DFT results

[GGA-PBEsol] kotulskite (palladium monotelluride) (space group P63/mmc): elastic constant C13 = 85.96 GPa, elastic constant C33 = 173.7 GPa, elastic constant C44 = 21.53 GPa, Poisson's ratio (Hill average) = 0.405, longitudinal speed of sound in a polycrystal = 4.011 km/s, transverse speed of sound in a polycrystal = 1.605 km/s
[PBEsol+U] AuScO2 (space group R-3m), on the lattice of AgScO2: elastic constant C13 = 110.4 GPa, elastic constant C33 = 375.1 GPa, elastic constant C44 = 22.96 GPa, Poisson's ratio (Hill average) = 0.355, longitudinal speed of sound in a polycrystal = 5.017 km/s, transverse speed of sound in a polycrystal = 2.381 km/s
[optPBE-vdW] MgAl2PbO6 (space group R3): elastic constant C13 = 80.41 GPa, elastic constant C33 = 258.8 GPa, elastic constant C44 = 85.42 GPa, Poisson's ratio (Hill average) = 0.258, longitudinal speed of sound in a polycrystal = 6.898 km/s, transverse speed of sound in a polycrystal = 3.939 km/s
[HSE] hexagonal iron germanide (space group P6/mmm): elastic constant C13 = 21.38 GPa, elastic constant C33 = 207.0 GPa, elastic constant C44 = 39.27 GPa, largest spin moment on one atom = 2.916 μB, Poisson's ratio (Hill average) = 0.222, longitudinal speed of sound in a polycrystal = 4.985 km/s [lab value: ordered moment = 1.6 μB (single crystal, for Fe, 4.2 K, single-crystal neutron diffraction)]
[GGA-PBEsol] MgFeRh4Al2 (space group P4/mmm): elastic constant C13 = 131.3 GPa, elastic constant C33 = 312.4 GPa, elastic constant C44 = 116.9 GPa, largest spin moment on one atom = 3.202 μB, Poisson's ratio (Hill average) = 0.270, longitudinal speed of sound in a polycrystal = 6.288 km/s
[r²SCAN] CdTiGa2 (space group P4/mmm): elastic constant C13 = 64.01 GPa, elastic constant C33 = 187.8 GPa, elastic constant C44 = 44.28 GPa, Poisson's ratio (Hill average) = 0.279, longitudinal speed of sound in a polycrystal = 4.827 km/s, transverse speed of sound in a polycrystal = 2.673 km/s
[r²SCAN] Hf2TaMn3 (space group R-3m): elastic constant C13 = 67.10 GPa, elastic constant C33 = 255.6 GPa, elastic constant C44 = 51.12 GPa, largest spin moment on one atom = 2.339 μB, Poisson's ratio (Hill average) = 0.259, longitudinal speed of sound in a polycrystal = 4.324 km/s
[GGA-PBEsol] germanium disulfide (space group P3121): elastic constant C13 = 10.08 GPa, elastic constant C33 = 98.39 GPa, elastic constant C44 = 18.23 GPa, Poisson's ratio (Hill average) = 0.341, longitudinal speed of sound in a polycrystal = 3.521 km/s, transverse speed of sound in a polycrystal = 1.730 km/s
[r²SCAN] BaPdLiGa (space group R3m): elastic constant C13 = 20.19 GPa, elastic constant C33 = 57.15 GPa, elastic constant C44 = 6.20 GPa, Poisson's ratio (Hill average) = 0.364, longitudinal speed of sound in a polycrystal = 3.301 km/s, transverse speed of sound in a polycrystal = 1.529 km/s
[HISS] BaSrPb (space group P4/nmm): elastic constant C13 = 16.50 GPa, elastic constant C33 = 43.64 GPa, elastic constant C44 = 11.04 GPa, Poisson's ratio (Hill average) = 0.251, longitudinal speed of sound in a polycrystal = 2.728 km/s, transverse speed of sound in a polycrystal = 1.572 km/s
[DFT-LDA] Fe3InCd2 (space group P4/mmm): elastic constant C13 = 109.3 GPa, elastic constant C33 = 161.5 GPa, elastic constant C44 = 78.89 GPa, largest spin moment on one atom = 2.457 μB, magnetocrystalline anisotropy (positive for an easy axis) = -0.049 meV/atom, magnetocrystalline anisotropy per volume (positive for an easy axis) = -0.530 MJ/m³
[GGA-PBEsol] CuAl3As2Te2 (space group P-4m2): elastic constant C13 = 50.69 GPa, elastic constant C33 = 91.39 GPa, elastic constant C44 = 39.64 GPa, Poisson's ratio (Hill average) = 0.294, longitudinal speed of sound in a polycrystal = 4.806 km/s, transverse speed of sound in a polycrystal = 2.595 km/s
[HSE] V2PdCu (space group P4/mmm): elastic constant C13 = 133.5 GPa, elastic constant C33 = 315.4 GPa, elastic constant C44 = 112.1 GPa, Poisson's ratio (Hill average) = 0.334
[GGA-PBEsol] Ca4N2BrI (space group R-3m): elastic constant C13 = 26.39 GPa, elastic constant C33 = 102.5 GPa, elastic constant C44 = 31.17 GPa, Poisson's ratio (Hill average) = 0.234, longitudinal speed of sound in a polycrystal = 5.268 km/s, transverse speed of sound in a polycrystal = 3.104 km/s
[r²SCAN] Mn2Co3Si (space group P63/mmc): elastic constant C13 = 81.64 GPa, elastic constant C33 = 309.3 GPa, elastic constant C44 = 62.80 GPa, largest spin moment on one atom = 3.774 μB, Poisson's ratio (Hill average) = 0.281, longitudinal speed of sound in a polycrystal = 6.184 km/s
[HSE] Rb4CdAs2 (space group R-3m), on the lattice of K4CdAs2: elastic constant C13 = 12.84 GPa, elastic constant C33 = 44.17 GPa, elastic constant C44 = 4.76 GPa, Poisson's ratio (Hill average) = 0.345, longitudinal speed of sound in a polycrystal = 2.948 km/s, transverse speed of sound in a polycrystal = 1.434 km/s
[r²SCAN] Ti2CoCu (space group I4/mmm): elastic constant C13 = 120.2 GPa, elastic constant C33 = 165.3 GPa, elastic constant C44 = 87.48 GPa, largest spin moment on one atom = 0.776 μB, Poisson's ratio (Hill average) = 0.312, longitudinal speed of sound in a polycrystal = 5.668 km/s
[rVV10] Mn2Rh3Ge (space group P-3m1): elastic constant C13 = 113.7 GPa, elastic constant C33 = 320.6 GPa, elastic constant C44 = 73.53 GPa, largest spin moment on one atom = 3.679 μB, magnetocrystalline anisotropy (positive for an easy axis) = 0.025 meV/atom, magnetocrystalline anisotropy per volume (positive for an easy axis) = 0.283 MJ/m³
[GGA-PBEsol] LaCuO2 (space group P63/mmc): elastic constant C13 = 80.81 GPa, elastic constant C33 = 207.5 GPa, elastic constant C44 = 9.98 GPa, Poisson's ratio (Hill average) = 0.390
[GGA-PBEsol] Y2MnNi4Sb3 (space group P-4m2): elastic constant C13 = 105.0 GPa, elastic constant C33 = 161.6 GPa, elastic constant C44 = 25.04 GPa, largest spin moment on one atom = 3.409 μB, Poisson's ratio (Hill average) = 0.374, longitudinal speed of sound in a polycrystal = 4.567 km/s
[GGA-PBEsol] ScIrFeB2 (space group I-4m2): elastic constant C13 = 172.2 GPa, elastic constant C33 = 284.1 GPa, elastic constant C44 = 118.8 GPa, largest spin moment on one atom = 1.094 μB, Poisson's ratio (Hill average) = 0.303, longitudinal speed of sound in a polycrystal = 6.128 km/s
[r²SCAN] TiPdNi2Ge2 (space group P4mm): elastic constant C13 = 131.7 GPa, elastic constant C33 = 266.5 GPa, elastic constant C44 = 45.36 GPa, largest spin moment on one atom = 0.485 μB, Poisson's ratio (Hill average) = 0.346, longitudinal speed of sound in a polycrystal = 5.291 km/s
[r²SCAN] Ag2FeCuSb2O8 (space group P-4): elastic constant C13 = 43.22 GPa, elastic constant C33 = 38.90 GPa, elastic constant C44 = 10.27 GPa, largest spin moment on one atom = 3.606 μB, Poisson's ratio (Hill average) = 0.379, longitudinal speed of sound in a polycrystal = 3.686 km/s
[r²SCAN] W2GaC (space group R3m): elastic constant C13 = 232.9 GPa, elastic constant C33 = 357.4 GPa, elastic constant C44 = 138.6 GPa, Poisson's ratio (Hill average) = 0.327, longitudinal speed of sound in a polycrystal = 4.696 km/s, transverse speed of sound in a polycrystal = 2.381 km/s